DFT results

formula & space group & system & observed & functional & remark & result \\
\hline
Ru4PbSi3 & R3 & - & - & LAK & doubtful: so small a gap may close between the k-points & theoretical energy band gap 0.06 eV \\
TlInV2O6 & No. 148 & R-3 atomic arrangement with 0% mixed pairs & - & PBE0 & doubtful: it includes the strain energy of another functional's geometry & relative energy E_rel (reference: R3 ordering) 18.44 meV atom⁻¹ \\
CrPtPdNi & Cmmm & - & - & PET-OMat-S (machine-learned potential) & - & shear modulus (VRH average) 85.25 GPa; Hill Young's modulus E_H 219.9 GPa \\
cubic gallium(III) antimonide & - & - & - & PBE & - & mean atomic volume 30.4 A^3/atom \\
Cd3In & No. 71 & +1.6% axial strain in the [100] direction & - & PBEsol+D3(BJ) & - & D(E) averaged from about 0.2 eV below to about 0.2 eV above E_F 0.307 states/eV per atom; uniaxial stress (tension positive) 1.753 GPa \\
SiWO5 & No. 6 & - & - & HSE06 & - & theoretical energy band gap 4.00 eV \\
thortveitite-type Cd2As2O7 & C2/m & - & - & PBE & doubtful: the differences between the cells may be largely numerical noise or rounding & average electron effective mass 0.27 mₑ \\
spinel nickel(II) chromite & No. 227 & -0.75% axial strain in the [001] direction & unstrained NiCr2O4 (spinel, Fd-3m): saturation moment per atom = 0.0471 μB (4 K) & LDA & - & magnetic moment per atom 0.57 μB per atom \\
galena (lead monosulfide) & - & - & smallest direct gap = 0.41 eV (rocksalt, 300 K, direct) & GW (G₀W₀@PBE) & - & theoretical E_g (direct) 0.624 eV \\
AgCdSb3 & I4mm & - & - & rVV10 & - & theoretical energy band gap 0.00 eV \\
LiBaF3 & Pm-3m & +1.5% shear strain between [110] and [001] & - & MACE-MPA-0+D3(BJ) (machine-learned potential) & without LO-TO splitting & highest-frequency Γ mode without LO–TO splitting 381 cm^-1 \\
PbAu2ZrSe4 & Imm2 & - & - & PBE & - & E_form -0.40 eV per atom \\
Zn3SeTe2 & No. 119 & I-4m2-ordered & - & PBEsol & - & theoretical energy band gap 1.06 eV \\
Ta3NbC4 & No. 12 & - & - & LAK & - & theoretical energy band gap 0.00 eV \\
LaYSc2O6 & P4/mmm & - & - & MACE-MPA-0 (machine-learned potential) & - & E_form -3.35 eV per atom \\
WCrO6 & Cmmm & - & - & PET-OMAD-S (machine-learned potential) & - & wavenumber of the lowest-lying optical phonon at the Brillouin zone centre (negative if imaginary) -597.7 cm^-1 \\
Cd2Zn3S3Se2 & No. 160 & - & - & MACE-MPA-0+D3(BJ) (machine-learned potential) & - & mean atomic volume 23.0 A^3/atom \\
HfTiW4 & No. 216 & +3% shear, axes [001] and [110] & - & PBE & - & D(E) averaged from about 0.2 eV below to about 0.2 eV above E_F 0.429 states/eV per atom; ΔE vs. the undeformed cell 5.196 meV atom⁻¹; τ 3.116 GPa \\
Sn3Si3N8 & No. 6 & biaxially strained by +2.4% in the (010) plane & - & HSE06@PBE & - & theoretical energy band gap 2.40 eV \\
TaWAs2Cl2 & No. 187 & - & - & r2SCAN+D3(BJ) & - & D(E) averaged from about 0.2 eV below to about 0.2 eV above E_F 0.538 states/eV per atom \\
Bi2FeAlO6 & No. 123 & - & - & r2SCAN & - & magnetic moment per atom 0.24 μB per atom \\
Si8Ge7C & No. 216 & biaxially strained by +1% in the (001) plane & - & LDA & - & mean atomic volume 19.3 A^3/atom \\
Sc2BiSbSe4Te2 & - & sheet & - & r2SCAN & doubtful & average electron effective mass 0.73 mₑ \\
LaAl2Pb2 & P-3m1 & - & - & PBEsol & doubtful & D(E) averaged from about 0.2 eV below to about 0.2 eV above E_F 0.478 states/eV per atom \\
NbOBrI & - & 2D form, biaxial in-plane strain ε = -1.5% & - & rVV10 & doubtful & ΔE vs. the undeformed cell 5.923 meV atom⁻¹; mean in-plane stress (σ_xx + σ_yy)/2 (negative in compression) -1.991 N/m \\
NiAs-type RhBi & P63/mmc & - & volume = 20.55 Å³/atom (diffraction) & PBEsol & - & mean atomic volume 21.8 A^3/atom \\
Ni6MgAlC2 & P4/mmm & - & - & LAK & - & D(E) averaged from about 0.2 eV below to about 0.2 eV above E_F 0.535 states/eV per atom \\
SnPb3C2Ge2 & Pmm2 & - & - & r2SCAN+rVV10 & - & D(E) averaged from about 0.2 eV below to about 0.2 eV above E_F 0.246 states/eV per atom \\
MgCuP & Pnma & +2% biaxial strain in the (100) plane & - & SevenNet-l3i5 (machine-learned potential) & without LO-TO splitting & highest-frequency Γ mode without LO–TO splitting 285 cm^-1 \\
In2GaP3 & No. 44 & - & - & LDA & - & wavenumber of the lowest-lying optical phonon at the Brillouin zone centre (negative if imaginary) 67.23 cm^-1 \\
W3MoO12 & No. 75 & biaxially strained by -1.5% in the (001) plane & - & PBEsol & - & mean atomic volume 13.2 A^3/atom \\
GeSi3O8 & No. 81 & - & - & r2SCAN+rVV10 & - & theoretical energy band gap 5.75 eV \\